r²SCAN run on rhombohedral Mg2CdZn4O7 [#160] finished: a-axis lattice constant = 3.257 Å, cell parameter along the c axis = 56.56 Å
r²SCAN run on monoclinic Sr2Zr3O8 [#12], Hf-on-Zr substitution (site 2 of 2), on 1 of 6 sublattice sites finished: a-axis lattice constant = 11.86 Å, unit cell dimension b = 6.564 Å, cell parameter along the c axis = 5.491 Å, average distance from the dopant site to its 6 nearest neighbors = 2.106 Å, ΔV_atom/V_atom = -0.242 %
PET-MAD-S 1.6 (machine-learned potential) run on Ra4Mg4SbP3H4 [P3m1] finished: stiffness matrix element C44 = 20.23 GPa, largest normal-mode wavenumber at the simulation cell's Brillouin-zone center = 1035 cm^-1, ΔE_mix vs. P3m1 RaMgPH and P3m1 RaMgSbH = 5.507 meV atom⁻¹, Voigt-Reuss-Hill Poisson ratio ν_VRH = 0.304, isotropic aggregate VP = 3.549 km/s, polycrystalline transverse sound velocity = 1.883 km/s
SevenNet-l3i5+D3(BJ) (machine-learned potential) run on rhombohedral ordered Si3.5Ge1.5C2 [#146], neutral vacant C site (site 2 of 2), relative to the pure elements, supercell of 42 atoms finished: energy of formation = -0.1 eV
r²SCAN+D4+SOC run on rhombohedral LuH2Br [#166] finished: theoretical lowest direct band-gap energy E_dir = 2.078 eV
r²SCAN run on cubic Mn3CrPt12 [#229] finished: magnetic moment per atom = 1.1 Bohr magnetons per atom
PBEsol+SOC run on monoclinic ordered Ta0.5Nb0.5Ge2(110) surface [#12], 9.4 Å thick finished: N(E) within ~0.2 eV of EF = 0.571 states/eV per atom
r²SCAN run on orthorhombic SrRh2Ga2 [#70] finished: formation enthalpy = -0.8 eV atom⁻¹
HSE run on V3CrAl2C2 [P3m1] (remark: doubtful: it includes the strain energy of another functional's geometry) finished: formation enthalpy = -0.4 eV atom⁻¹
HSE run on tetragonal Cd4FeOSe4(100) surface [#82], 9.1 Å thick finished: largest local magnetic moment (spin contribution) = 3.499 μ_B
HSE run on monoclinic La3YAu4Ge4 [#12] (remark: doubtful: it includes the strain energy of another functional's geometry) finished: ΔE_mix vs. P63/mmc LaAuGe and P63/mmc YAuGe = 3.890 meV atom⁻¹
v2-sregTM run on tetragonal MgZrGa6 [#123] finished: N(E) within ~0.4 eV of EF = 0.364 states/eV per atom
WC run on hexagonal CaCu2Zn3 [#191], neutral vacant Ca site, relative to the pure elements, supercell of 36 atoms (remark: doubtful: it includes the strain energy of another functional's geometry) finished: energy of formation = 3.8 eV
GGA-PBEsol run on Y2Si2O7 [P21/m], Sc substituting for Y, 1 in 8 (remark: doubtful: the cell isn't fully relaxed) finished: ΔE_sub = 0.8 eV
r²SCAN run on tetragonal NaBTiO4(100) surface [#82], 7.4 Å thick finished: theoretical lowest direct band-gap energy E_dir = 1.355 eV
GGA-PBEsol run on rhombohedral Au2AgSn4 [#166], Ga-on-Sn substitution (4-fold site), 6.25% Ga-doped finished: N(E) within ~0.4 eV of EF = 0.380 states/eV per atom
r²SCAN run on orthorhombic Zr2TiGeO8 [#21], vanadium-on-Ti substitution, on 1 of 4 sublattice sites finished: ΔE_sub = 2.4 eV
HSE run on triclinic MgGa5AlN2P5 [#1], middle dopant–dopant configuration (remark: doubtful: it includes the strain energy of another functional's geometry) finished: pair interaction energy (negative = attractive) = -0.955 eV
TM run on tetragonal CaPt4Ge2 [#136] (remark: doubtful: it includes the strain energy of another functional's geometry) finished: formation enthalpy = -0.7 eV atom⁻¹
HISS run on cubic In2MnZnF6 [#225], Cd-on-Zn substitution, on 1 of 4 sublattice sites (remark: doubtful: the cells may differ in a second way, such as a distortion that only some of them made, so their differences needn't come from the stated change) finished: theoretical largest energy gap near the Fermi level = 3.738 eV, theoretical ε(lowest unoccupied) − ε(highest occupied) = 3.738 eV
r²SCAN run on SnGe5Si2 [Amm2] finished: a-axis lattice constant = 4.041 Å, unit cell dimension b = 8.126 Å, cell parameter along the c axis = 11.47 Å
HSE06+D3(BJ) run on triclinic Mg2VI6 [#2], S-on-I substitution (next to 3 Mg), on 1 of 24 sublattice sites finished: theoretical ε(lowest unoccupied) − ε(highest occupied) = 1.228 eV, net spin magnetisation per cell = 11 μ_B, largest local magnetic moment (spin contribution) = 2.792 μ_B
B1WC run on hexagonal YInO3 [#185], Fe-on-In substitution, on 1 of 6 sublattice sites finished: theoretical largest energy gap near the Fermi level = 2.905 eV, theoretical ε(lowest unoccupied) − ε(highest occupied) = 2.905 eV, net spin magnetisation per cell = 5 μ_B, largest local magnetic moment (spin contribution) = 4.095 μ_B; vs measured: undoped YInO3 (P63cm): band gap 3.8 eV (powder, diffuse reflectance edge)
rev-vdW-DF2 run on monoclinic Al2S3 [#12] finished: theoretical lowest direct band-gap energy E_dir = 1.706 eV; vs measured: Al2S3 (α, P61): band gap 4.1 eV (300 K)